Simulation summary

CaCr3Ni4O12 (space group Im-3) / PBE+U / E$_{form}$ -1.56 eV per atom
copper monochloride, 2D sheet / DFT (PBEsol) / E$_{form}$ -0.40 eV per atom
ordered ReS1.5Se0.5, 2D sheet / PET-OMat-S (machine-learned potential) / E$_{form}$ -0.34 eV per atom
Al$_2$AsGaP$_2$ (space group Imm2, no. 44) / SevenNet-0 (machine-learned potential) / E$_{form}$ -0.54 eV per atom
Au3Cu3Sn2 (space group R-3m) / MACE-MPA-0 (machine-learned potential) / E$_{form}$ 0.02 eV per atom
Ge4As2BrI (space group Cm) / PET-MAD-S 1.6 (machine-learned potential) / E$_{form}$ 0.03 eV per atom
HfRhSiP (space group P4/nmm) / DFT (PBEsol) / E$_{form}$ -0.86 eV per atom
defect chalcopyrite HgIn$_2$Te$_4$ / MACE-MPA-0+D3(BJ) (machine-learned potential) / E$_{form}$ -0.25 eV per atom
ordered TiSi$_{0.5}$Ge$_{0.5}$ (space group Pmmm, no. 47) / DFT (PBE) / E$_{form}$ -0.48 eV per atom
NiPtGeSi (space group Pmn21) / revPBE / E$_{form}$ -0.43 eV per atom
Br$_6$CaPd (space group R$\bar{3}$, no. 148) / DFT (PBE) / E$_{form}$ -0.92 eV per atom
Ge$_2$PdZr (space group Pmc2$_1$, no. 26) / DFT (PBEsol) / E$_{form}$ -0.51 eV per atom
ordered FeGe$_{0.5}$Si$_{0.5}$ (space group P$\bar{6}$m2, no. 187) / r2SCAN meta-GGA (remark: doubtful: it includes the strain energy of another functional's geometry) / E$_{form}$ -0.05 eV per atom
Cr$_2$Te$_4$Zn (space group Fd$\bar{3}$m, no. 227) / PET-OMat-S (machine-learned potential) / E$_{form}$ -0.30 eV per atom
Ba$_2$C$_6$CdPt (space group Fm$\bar{3}$m, no. 225) / DFT-LDA (remark: doubtful: it includes the strain energy of another functional's geometry) / E$_{form}$ 2.00 eV per atom
ordered Sn$_{0.1}$Si$_{0.4}$Ge$_{0.5}$ (space group I$\bar{4}$, no. 82) / DFT (PBEsol) / E$_{form}$ 0.03 eV per atom
AgAuSSe (space group R3m, no. 160) / DFT (PBEsol) (remark: doubtful: it includes the strain energy of another functional's geometry) / E$_{form}$ 0.14 eV per atom
CuLiO (space group Cmme, no. 67) / DFT (PBE) / E$_{form}$ -1.09 eV per atom [lab value: CuLiO (I4/mmm): formation enthalpy = -391.9 kJ/mol, or -1.354 eV/atom (powder, 298 K, oxide melt drop solution calorimetry)]
Hf$_2$Se$_6$Zr (space group Immm, no. 71) / WC (remark: doubtful: it includes the strain energy of another functional's geometry) / E$_{form}$ -1.03 eV per atom
Fe$_2$Mn$_2$O$_9$Sb$_2$ (space group P2$_1$/c, no. 14) / PBE+U / E$_{form}$ -1.81 eV per atom
ordered Si$_{1.5}$Ge$_{0.5}$C (space group I$\bar{4}$m2, no. 119) / r2SCAN meta-GGA / E$_{form}$ 0.14 eV per atom
Al$_2$GaInO$_6$ (space group R3, no. 146) / PBE+D3(BJ) (remark: doubtful: it includes the strain energy of another functional's geometry) / E$_{form}$ -2.37 eV per atom
AlBAs2 (space group Cm) / DFT-LDA / E$_{form}$ 0.11 eV per atom
Cu$_3$Rh$_3$Sn$_2$ (space group R$\bar{3}$m, no. 166) / DFT (PBEsol) (remark: doubtful: it includes the strain energy of another functional's geometry) / E$_{form}$ -0.07 eV per atom